formula & symmetry & system & method & remark & result & expt. \\
\hline
In$_{3}$N$_{5}$Y$_{2}$ & I4/mmm & - & PBEsol & - & crystal density 7.387 g/cm3; mean nearest-neighbour (NN) spacing 2.296 angstrom; a 3.381 angstrom; cell parameter along the c axis 23.29 angstrom; average of the 6 shortest interatomic distances from the In site 2.359 angstrom & - \\
NaSn3 & Pm-3m & -1.2% uniaxial strain along [001] & MACE-MPA-0 (machine-learned potential) & - & volume 26.5 A^3/atom & - \\
La$_{2}$O$_{3}$ & P-4m2 & - & r²SCAN & - & G$_{Hill}$ 37.99 GPa; Young's modulus (Voigt–Reuss–Hill average) 100.6 GPa; elastic stiffness constant C$_{11}$ 165.3 GPa; elastic stiffness constant C$_{12}$ 75.58 GPa; elastic stiffness constant C$_{13}$ 54.42 GPa & - \\
Mo6C5 & C2/m & +1.6% biaxial strain in the (001) plane, other dimensions held & PW91 & - & mean density of states in a window of roughly ±0.4 eV centred on E$_{F}$ 0.613 states/eV per atom & - \\
ordered ZnS$_{0.8}$Se$_{0.2}$ & Imm2 & - & PBEsol & - & volume 19.8 A^3/atom & - \\
W2Mo2Se7Te & Cm & - & GFN1-xTB (tight binding) & doubtful: it relaxed to a cell whose proportions differ from the given one's by over 8% & hole eff. mass (directional harmonic avg.) 0.797 m₀ & - \\
WC-type NNb & P-6m2 & pressure: 8 GPa & PBEsol & - & a 2.910 angstrom; cell parameter along the c axis 2.837 angstrom; crystal density 8.533 g/cm3; mean nearest-neighbour (NN) spacing 2.199 angstrom; smallest first-neighbour distance of nitrogen 2.199 angstrom; maximum first-shell bond length around nitrogen 2.199 angstrom & NNb (P-6m2) at ambient pressure: a = 2.94, c = 2.79 Å (diffraction); NNb (δ, cubic, Fm-3m) at ambient pressure: density = 8.3 g/cm³ \\
Br$_{6}$Cs$_{2}$Sn & Fm-3m & - & PET-MAD-S 1.6 (machine-learned potential) & - & G$_{Hill}$ 5.86 GPa; Young's modulus (Voigt–Reuss–Hill average) 14.93 GPa; elastic stiffness constant C$_{11}$ 15.78 GPa; elastic stiffness constant C$_{12}$ 8.65 GPa; elastic stiffness constant C$_{44}$ 8.17 GPa; Poisson's ratio (Voigt–Reuss–Hill average) 0.274 & - \\
ordered Pd$_{2}$Ge$_{0.5}$Sn$_{0.5}$ & P-6m2 & pressure: 7.5 GPa & r²SCAN & - & volume 15.3 A^3/atom & - \\
FeCoB2 & P21/m & - & PBEsol & - & a 3.930 angstrom; b 3.005 angstrom; cell parameter along the c axis 5.206 angstrom; crystal density 7.369 g/cm3; mean nearest-neighbour (NN) spacing 1.952 angstrom; conventional unit cell angle β 90.70 ° & - \\
LaO$_{3}$Sc & P3m1 & - & RPBE & - & volume 14.7 A^3/atom & LaO3Sc (Pnma): volume = 13.31 Å³/atom (diffraction) \\
NiCu & P-6m2 & - & PBEsol & - & heat of formation 0.02 eV atom⁻¹ & - \\
ordered Sn$_{0.25}$Si$_{0.75}$O$_{2}$ & P3 & under biaxial strain of -3% in the (0001) plane & rigid-ion Morse (force field) & - & strain energy 12.08 meV/atom; mean in-plane stress (negative in compression) -2.815 GPa & - \\
Co$_{7}$Fe$_{8}$Ni & P4/mmm & - & EAM (force field) & - & volume 11.4 A^3/atom & - \\
ordered Sn$_{0.5}$Si$_{0.5}$O$_{2}$ & I-4m2 & - & LDA & without LO-TO splitting & highest optical phonon frequency at Γ 854 cm⁻¹ & - \\
SeZn & - & under biaxial strain of +1.5% in the (001) plane & r²SCAN & - & strain energy 2.223 meV/atom; mean in-plane stress (negative in compression) 1.179 GPa & - \\